First-principles data

crystal  symmetry  case  observed  theory  remark  result
hexagonal lanthana  -  [0001]–[1-100] shear strain: +3.6%  La2O3 (C-form, Ia-3): optical gap 5.6 eV (film, onset of strong absorption, UV absorption edge)  WC  -  calculated Eg^dir 3.890 eV
FePd8  I4/mmm  on the lattice of FeCo8  -  r²SCAN  -  average nearest-neighbor distance ⟨dNN⟩ 2.454 Å; Pd-site bond length averaged over the 12 nearest neighbours 2.493 Å
C11b AlCr2  -  under 6 GPa pressure  -  r²SCAN  -  calculated energy band gap 0.00 eV
Cu3FeNi4  P4/mmm  -  -  MACE-MPA-0 (machine-learned potential)  -  enthalpy of formation 0.01 eV/atom
Ag3Ti  I4/mmm  -  -  EAM (force field)  -  volume per atom 17.3 Å3/atom
BeMg2Se4Sn  C2/m  -  -  r²SCAN  -  crystal density 4.880 g/cm³; average nearest-neighbor distance ⟨dNN⟩ 2.682 Å; lattice parameter a 12.91 Å; cell parameter along the b axis 3.858 Å; lattice parameter c 6.839 Å; lattice parameter β (conventional cell) 100.5 degrees
V2Ta3Nb2C7  R3m  +2.4% uniaxial strain along [0001]  -  r²SCAN  -  volume per atom 10.7 Å3/atom
Al2Fe3Si  P-3m1  -  -  GGA-PBEsol  -  lattice parameter a 3.955 Å; lattice parameter c 4.858 Å; crystal density 6.297 g/cm³; average nearest-neighbor distance ⟨dNN⟩ 2.407 Å
HgInPd10Se2  I4/mmm  -  -  GGA-PBEsol  -  calculated energy band gap 0.00 eV
Br2ClCs2ISn  Pm  -  -  HSE  -  calculated Eg^dir 1.218 eV
AgCuNa2Te2  P-6m2  -  -  GGA-PBEsol  -  crystal density 5.298 g/cm³; average nearest-neighbor distance ⟨dNN⟩ 2.861 Å; lattice parameter a 4.546 Å; lattice parameter c 8.277 Å; Na-site bond length averaged over the 12 nearest neighbours 3.342 Å
Ca5Mg  C2/m  -  -  HSE  doubtful: it relaxed to a cell whose proportions differ from the given one's by over 8%  volume per atom 40.2 Å3/atom
Ir6PdPtSi4  Pm  -  -  HSE  doubtful: it includes the strain energy of another functional's geometry  enthalpy of formation -0.64 eV/atom
tungsten disulphide  P-6m2  under 3 GPa pressure  WS2 (R3m) at ambient pressure: volume 17.74 Å³/atom (diffraction)  r2SCAN+D3(BJ)  -  volume per atom 18.5 Å3/atom
LiRbTe2Zn  I-4m2  -  -  PET-OMAD-S (machine-learned potential)  without LO-TO splitting  ω_max(Γ) 337 cm-1
TaTi2  Fd-3m  -  -  PET-OMat-S (machine-learned potential)  without LO-TO splitting  ω_max(Γ) 355 cm-1
Co3MoSi5  I-4m2  -  -  SCAN+rVV10  -  volume per atom 13.0 Å3/atom
InOSn3  Cmcm  -  -  GGA-PBEsol  -  volume per atom 22.0 Å3/atom
Ge4NbRu5  P4/mmm  constrained to the NbRu5Si4 lattice  -  HSE  -  average DOS within approximately ±0.2 eV of the Fermi level 0.305 states/eV per atom
Cs2I6Se  Fm-3m  -  -  N12  -  lowest q = 0 optical phonon frequency ν_opt (minus sign if imaginary) 22.86 cm-1; Δn (ne − no) 0.000
L12 zirconium trialuminide  Pm-3m  -  -  DFT-LDA  -  average DOS within approximately ±0.2 eV of the Fermi level 0.462 states/eV per atom
C4Ti2VZr  C2/m  -2.4% (001) biaxial strain  -  GGA-PBEsol  -  total energy per atom referenced to zero strain 23.14 meV/atom; average in-plane stress (σxx + σyy)/2 (tensile > 0) -15.32 GPa
Sn6NO  R-3  -  -  GGA-PBEsol  -  volume per atom 21.1 Å3/atom
Al5Ir3Pt2  P4/mmm  -2% (001) biaxial strain  -  OFR2  -  average DOS within approximately ±0.2 eV of the Fermi level 0.252 states/eV per atom; total energy per atom referenced to zero strain 9.444 meV/atom; average in-plane stress (σxx + σyy)/2 (tensile > 0) -5.591 GPa
HgSeTeZn  P-4m2  -  -  Stillinger-Weber (force field)  -  Voigt–Reuss–Hill shear modulus 17.49 GPa; VRH-averaged elastic modulus E 47.07 GPa; elastic stiffness c11 74.33 GPa; elastic stiffness c12 35.06 GPa; elastic stiffness c13 41.84 GPa; elastic stiffness c33 71.10 GPa
CsNaO2  C2/c  -  -  HSE  -  enthalpy of formation -0.97 eV/atom
MgCd2Hg2Se5  I-4m2  -  -  MS-PBEl  -  conduction-band effective mass 0.05 m_0
AgPS2  P4mm  -  -  GAM  -  lowest q = 0 optical phonon frequency ν_opt (minus sign if imaginary) -376.2 cm-1
C18H12Br4  P-1  at 8 GPa  -  MACE-MPA-0+D3(BJ) (machine-learned potential)  doubtful: it relaxed to a cell whose proportions differ from the given one's by over 8%  lowest q = 0 optical phonon frequency ν_opt (minus sign if imaginary) 45.17 cm-1
ordered Hf2Te0.5S0.5  P-6m2  ordered P-6m2 structure with 50% unlike-atom pairs  -  PET-OMAD-S (machine-learned potential)  -  enthalpy of formation -0.74 eV/atom
AgBa2Ga2O6  C2/m  -  -  GGA-PBEsol  -  volume per atom 17.5 Å3/atom
Ca2Ni3  P-3m1  -  -  MS-B86bl  -  volume per atom 22.7 Å3/atom